formula; expt.; theory; formation energy per atom [eV per atom]
elpasolite Cs2NaLaCl6; formation enthalpy -2.478 eV/atom (ideal cryolite (elpasolite), cubic, single crystal, 298 K, solution calorimetry with thermochemical cycle); DFT (PBE); -2.21